At the DFT-r2SCAN level, hexagonal intermetallic LaMg2 [No. 194] shows a formation energy of -0.14 eV per atom. According to r²SCAN+rVV10, Heusler YPd2Sb has a density of 9.18 g/cm³, an energy above competing phases of 107 meV/atom, a cohesive energy of 4.91 eV/atom and a states at Fermi level of 0.29 per eV per atom. According to r²SCAN+U, orthorhombic manganese palladium fluoride (MnPd2F6) [No. 41] has a net magnetic moment of 0.00 μB per atom. According to DFT-r2SCAN, LuCo3Ge2 [P6/mmm] has a volume of 13.9 Å³ per atom. At the DFT-r2SCAN level, NaCoS2 [P-1] shows a volume of 20.5 Å³ per atom. At the DFT-r2SCAN level, tetragonal Na4Ba2O(PO4)2 [No. 139] shows a formation energy of -2.53 eV per atom. At the G₀W₀@HSE06 level, CoFe2GeO6 [R3] (start: HSE06) shows a band gap by G0W0 from HSE06 of 2.85 eV, a least direct gap within one spin by G0W0 from HSE06 of 3.60 eV, a splitting of the conduction edge between the spins by G0W0 from HSE06 of 1.54 eV and a splitting of the valence edge between the spins by G0W0 from HSE06 of 0.67 eV. According to DFT-r2SCAN, Tl2TeBr6 [P4/mnc] has a formation energy of -0.70 eV per atom. According to r²SCAN+rVV10, orthorhombic cesium yttrium cobalt selenide (CsYCoSe3) [No. 63] has a formation energy of -1.47 eV per atom. According to DFT-r2SCAN, SiPN3 [Pna21] has a shear modulus of 116 GPa and a Young's modulus of 275 GPa. According to PET-OMATPES, in a cluster expansion on structures that the potential relaxed and DFT didn't, cubic lithium manganese palladium germanide (LiMnPdGe) [No. 216] (pair: Li Mn) has a disordering temperature by a learned potential's cluster expansion of 484 K, a temperature of full disorder by a learned potential's cluster expansion of 2871 K, a share of antisites at 1000 K by a learned potential's cluster expansion of 35 % and an ordering energy by a learned potential's cluster expansion of 14 meV per atom. At the DFT-r2SCAN level, AgMgPtO4 [Imma] shows a volume of 12.3 Å³ per atom. At the DFT-r2SCAN level, orthorhombic lutetium rhodium oxide (LuRhO3) [No. 62] shows a density of 9.79 g/cm³, an energy above competing phases of -32 meV/atom and a cohesive energy of 6.07 eV/atom. At the DFT-r2SCAN level, rhombohedral lithium zirconium nitride (Li5Zr4N7) [No. 160] shows a volume of 11.0 Å³ per atom. At the DFT-r2SCAN level, tetragonal CsNaSiF6 [No. 129] shows a density of 3.28 g/cm³ and a cohesive energy of 4.63 eV/atom. According to DFT-r2SCAN, orthorhombic intermetallic SrCaPb [No. 62] has a net magnetic moment of 0.00 μB per atom. At the DFT-r2SCAN level, monoclinic Cu2GeSe3 [No. 9] shows a net magnetic moment of 0.00 μB per atom. At the r²SCAN+rVV10 level, tetragonal Pt2SeBr2 [No. 141] shows a net magnetic moment of 0.00 μB per atom. According to derived from G0W0 with the Bethe-Salpeter equation (from r²SCAN), tetragonal barium hafnium tin oxide (Ba2HfSnO6) [No. 123] has a calculated mismatch between the optical gap and 5.2 eV of 0.12 eV. At the DFT-r2SCAN level, ThVGe [P4/nmm] shows a density of 9.13 g/cm³, an energy above competing phases of 101 meV/atom, a cohesive energy of 5.34 eV/atom and a states at Fermi level of 0.76 per eV per atom. According to DFT-HSE06, hexagonal ordered Mg0.75Cd0.25S [No. 186] has a calculated least direct gap of 3.83 eV, a density of 2.79 g/cm³ and an energy above competing phases of 10 meV/atom. Experiment gives Li3TaO4 (C2/c) a volume of 9.43 Å³/atom (293 K, diffraction). At the DFT-HSE06 level, Li3TaO4 [Pnma] shows a volume of 11.7 Å³ per atom. According to DFT-HSE06, NaW2O6 [P4/mmm] has a net magnetic moment of 0.00 μB per atom. At the r²SCAN+rVV10 level, MnBr2 [P2/m] shows a volume of 25.6 Å³ per atom.